Q: What does DFT (PBEsol) give for AlZn (space group Fd-3m, #227) (remark: doubtful)?
A: The density of states within about 0.2 eV of the Fermi level is 0.351 states/eV per atom.

Task: estimate the PET-OMAD-S (machine-learned potential) result for AgCa3 (space group Pm-3m, #221) (remark: doubtful: the cell and its end members may not have kept one structure).
Answer: energy of mixing from Ca and Ag in the Fm-3m structure -17.64 meV/atom

Task: estimate the r2SCAN meta-GGA result for cubic K3Bi (space group Fm-3m) (at 1 GPa) (remark: doubtful).
Answer: hole mass (harmonic mean over directions) 0.434 m_e

Q: What does PBE+rVV10L give for AlBNAs (space group R3m) (-2% uniaxial strain along [0001])?
A: The calculated band gap is 0.37 eV.

Q: What does TPSS give for cubic zinc sulfide?
A: The volume is 20.0 Å³ per atom.
In the lab, it shows a volume of 19.78 Å³/atom (diffraction).

Task: estimate the HSE06@PBE result for magnesite (magnesium carbonate) (space group R-3c, #167) (pressure: 9 GPa).
Answer: calculated band gap 7.27 eV

Task: estimate the RPBE result for ordered AlSb0.5P0.5 (space group R-3m, #166).
Answer: resistivity times mean free path, ρλ (in the basal plane) 10.08 10⁻¹⁶ Ω m² and resistivity times mean free path, ρλ (along c) 14.79 10⁻¹⁶ Ω m²

Task: estimate the DFT (PBEsol) result for GaN3ScY (space group P3m1, #156) (-1.5% equibiaxial strain in (0001)).
Answer: volume 11.3 Å³ per atom

Q: What does DFT (PBEsol) give for indium antimonide (remark: without LO-TO splitting)?
A: The top optical phonon is 173 cm⁻¹.
Measurements on it find a highest zone-centre phonon of 179.5 cm⁻¹ (300 K, THz-TDS and far-FTIR reflectivity).

Q: What does PET-OMAD-S (machine-learned potential) give for aluminum nitride (pressure: 15 GPa) (remark: without LO-TO splitting)?
A: The top optical phonon is 765 cm⁻¹.
In the lab, AlN (F-43m) shows a highest zone-centre phonon of 646 cm⁻¹ (film, infrared spectroscopic ellipsometry).

Q: What does revTPSS give for 3C-silicon carbide (space group F-43m, #216)?
A: The calculated band gap is 1.19 eV.
Measurements on SiC (F-43m) find a band gap of 2.36 eV (3C, approximate).

Task: estimate the HSE06 hybrid DFT result for InAl2P2As (space group P3m1).
Answer: calculated smallest direct gap 1.923 eV

Q: What does AM05 give for LaNi2P2 (space group I4/mmm, #139)?
A: The volume is 14.8 Å³ per atom.
In the lab, LaNi2P2 (I4/mmm) shows a volume of 15.47 Å³/atom (diffraction).

Task: estimate the DFT (PBEsol) result for KSe4Tc (space group I41/a, #88).
Answer: volume 30.1 Å³ per atom

Task: estimate the DFT (PBEsol) result for CTaTi (space group P3m1, #156).
Answer: energy of formation -0.65 eV per atom

Task: estimate the RPBE result for rock-salt hafnium carbide.
Answer: volume 12.8 Å³ per atom

Q: What does DFT-LDA give for AsB2N (space group P-4m2, #115) (-2% equibiaxial strain in (001))?
A: The volume is 9.0 Å³ per atom.

Task: estimate the DFT (PBEsol) result for wurtzite GaN (space group P63mc) (+0.8% biaxial strain in the (11-20) plane).
Answer: volume 11.5 Å³ per atom
Measurements on unstrained GaN (P63mc) find a volume of 11.52 Å³/atom (diffraction).

Task: estimate the DFT (PBEsol) result for AlNbRu2 (space group P4/mmm).
Answer: density of states within about 0.2 eV of the Fermi level 0.298 states/eV per atom, mean Fermi velocity 4.542 10⁵ m/s, shear modulus (Hill average) 117.4 GPa, Young's modulus (Hill average) 302.6 GPa, elastic constant C11 391.0 GPa and elastic constant C12 161.3 GPa

Q: What does DFT (PBEsol) give for AlKSi (space group F-43m, #216)?
A: The shear modulus (Hill average) is 15.24 GPa, the Young's modulus (Hill average) is 40.30 GPa, the elastic constant C11 is 92.77 GPa, the elastic constant C12 is 10.38 GPa and the elastic constant C44 is 6.65 GPa.

Task: estimate the DFT-LDA result for gallium phosphide (pressure: 2 GPa).
Answer: mean electron mass 0.31 electron masses
Experiment gives GaP (F-43m) an electron mass of 0.25 m_e (n-type, cyclotron mass, B along [100], pulsed-field cyclotron resonance).

Q: What does DFT (PBEsol) give for zinc oxide (+3.6% equibiaxial strain in (0001)) (remark: without LO-TO splitting)?
A: The top optical phonon is 497 cm⁻¹.
In experiments on ZnO (P63mc), the highest zone-centre phonon is 552 cm⁻¹ (the silent B1 mode, at 10 K, by inelastic neutron scattering, on a single crystal).

Q: What does DFT (PBE) give for fluorite-type scandium dihydride (space group Fm-3m, #225)?
A: The density of states within about 0.2 eV of the Fermi level is 0.236 states/eV per atom and the mean Fermi velocity is 5.623 10⁵ m/s.

Q: What does r2SCAN meta-GGA give for Al2RuTi (space group F-43m, #216)?
A: The volume is 14.3 Å³ per atom.